Calculated properties

Calculations on a (100)-oriented CuAlH4 surface (#65) (t_film = 11.8 Å) with GGA-PBE yield a slab thickness d between the centres of the outermost atoms of 11.52 angstrom and a smallest interatomic separation of 1.668 angstrom. Calculations on a (11-20)-oriented HfSiC2 surface (#156) (t_film = 10.1 Å) with HSE06@PBE yield an ionization energy of 4.14 eV. Calculations on a (11-20)-oriented CdZnSeTe surface (#160) (t_film = 8.6 Å) with GGA-PBEsol yield an ionization energy of 5.46 eV. Calculations on a (11-20)-oriented O3-sodium cobalt oxide surface (t_film = 4.3 Å) with GGA-PBEsol yield an average nearest-neighbor distance of 1.962 angstrom, a slab thickness d between the centres of the outermost atoms of 3.547 angstrom and a smallest interatomic separation of 1.797 angstrom. With GGA-PBEsol, we obtain for GaAlNP (#26) an a-axis lattice constant of 3.474 angstrom, a lattice parameter b of 6.059 angstrom, a c-axis lattice parameter of 5.700 angstrom, a mass per unit volume of 3.922 g/cc, an average nearest-neighbor distance of 2.047 angstrom and a mean Ga–neighbor distance (2 nearest neighbors) of 1.988 angstrom. Calculations on Mg3ZnSiGeO8 (#156) with mBJ yield a calculated bandgap of 5.45 eV. Calculations on a (11-20)-oriented ordered Si0.5Ge0.25Sn0.25 surface (#156) (4.1 Å layer with hydrogen surface passivation) with GGA-PBEsol yield a γ (relative to bulk and molecular H2) of 0.236 J/m2. With PET-OMat-S (machine-learned potential), we obtain for TiGeO4 (#65) an average volume per atom of 10.3 Å³/atom. With SevenNet-0 (machine-learned potential), we obtain for MoSiC2 (#156) a polycrystalline shear modulus in the Voigt-Reuss-Hill approximation of 48.75 GPa, a Hill Young's modulus EH of 134.9 GPa, a single-crystal elastic constant C11 of 270.7 GPa, a single-crystal elastic constant C12 of 134.6 GPa, a single-crystal elastic constant C13 of 157.8 GPa and a single-crystal elastic constant C33 of 317.2 GPa. With GGA-PBEsol, we obtain for a (100)-oriented In2Ga3PAs4 surface (#119) (t_film = 4.1 Å) an average nearest-neighbor distance of 2.430 angstrom, a slab thickness d between the centres of the outermost atoms of 3.032 angstrom and a smallest interatomic separation of 2.396 angstrom. With r²SCAN, we obtain for a (001)-oriented RbFeS2 surface (#15) (t_film = 4.8 Å) (remark: doubtful: it includes the strain energy of another functional's geometry) an E_surf of 0.44 J/m2. With PBE+D3(BJ), we obtain for a (11-20)-oriented ordered InP0.4As0.6 surface (#160) (t_film = 6.5 Å) a calculated bandgap of 0.66 eV. In experiments on InP0.4As0.6 (alloy, F-43m), the band gap is 0.79 eV (film, 77 K, photoluminescence). With HSE03, we obtain for Cu_{Zn} (site 1 of 2) in HZn2PO5 (#2) (1/8 substitution) a calculated HOMO-LUMO energy gap ΔEHL of 3.786 eV, a M_tot per cell of 1 μB and a largest local magnetic moment (spin contribution) of 0.780 μB. With rVV10, we obtain for GeSb2SeTe3 (#160) (remark: doubtful: it includes the strain energy of another functional's geometry) an enthalpy of formation of -0.12 eV atom⁻¹. Calculations on Si4C2SnGe (#6) with GFN1-xTB (tight binding) yield a bulk modulus K of 101 GPa. Calculations on a sheet of LaYTe6 (Amm2) (2 layers) with PBE+D3(BJ) yield a calculated bandgap of 0.00 eV. With GGA-PBE, we obtain for CdIrO3 (#63) an average volume per atom of 11.8 Å³/atom. With DFT-LDA, we obtain for a (11-20)-oriented WC-type niobium nitride surface (t_film = 8.8 Å) an average DOS within approximately ±0.2 eV of the Fermi level of 0.543 states/eV per atom. With GGA-PBE, we obtain for a slab model of the (001) surface of indium tantalate (~8 Å thick, outermost O replaced by Te) an ionization energy of 4.72 eV. With GGA-PBE, we obtain for DyLaRu6BC3 (#187) an enthalpy of formation of -0.14 eV atom⁻¹. With PBE+D3(BJ), we obtain for AlB3N2P2 (#8) a me* of 0.76 m_e. With vdW-DF-cx, we obtain for a (010)-oriented TaNbAsP surface (#44) (t_film = 5.1 Å) (remark: doubtful: it includes the strain energy of another functional's geometry) an E_surf of 2.92 J/m2. Calculations on AlCo (#187) with GGA-PBEsol yield an average volume per atom of 11.9 Å³/atom. Calculations on the (11-20) surface of NaNCO (R3m) (5.2 Å film) with GGA-PBE (remark: doubtful: it includes the strain energy of another functional's geometry) yield an E_surf of 0.20 J/m2. Calculations on LiSc3 (Pm-3m) with PET-OMat-S (machine-learned potential) yield an enthalpy of formation of 0.22 eV atom⁻¹. With GGA-PBEsol, we obtain for a (100)-oriented Li4Mg surface (#12) (t_film = 20.5 Å) an E_surf of 0.60 J/m2. With r²SCAN, we obtain for the (11-20) surface of CoNiGeSi3 (R3m) (3.8 Å film) an average DOS within approximately ±0.2 eV of the Fermi level of 0.452 states/eV per atom. With r²SCAN, we obtain for Pb_{Ag} in ScAgSn (#189) (11.1% Pb doping) an a-axis lattice constant of 7.222 angstrom, a c-axis lattice parameter of 4.387 angstrom, a mean distance between the dopant and its 12 nearest neighbours of 3.232 angstrom and a change in average atomic volume of 2.479 %. Calculations on LuN (Fm-3m) with PET-MAD-S 1.6 (machine-learned potential) yield an average volume per atom of 13.1 Å³/atom. Measurements on LuN (Fm-3m) find a volume of 13.53 Å³/atom (diffraction). With GGA-PBEsol, we obtain for a neutral O vacancy (next to 2 Ti) in BaTiO3 (Amm2) (30-atom cell, from the pure elements) a formation energy of 5.59 eV. Calculations on Si4GeC3 (#215) with GGA-PBEsol yield a formation energy referenced to the F-43m phases of SiC and SiGe of 388.9 meV atom⁻¹. With GGA-PBE, we obtain for Pb6SeS5 (#12) (remark: doubtful) a me* of 0.15 m_e.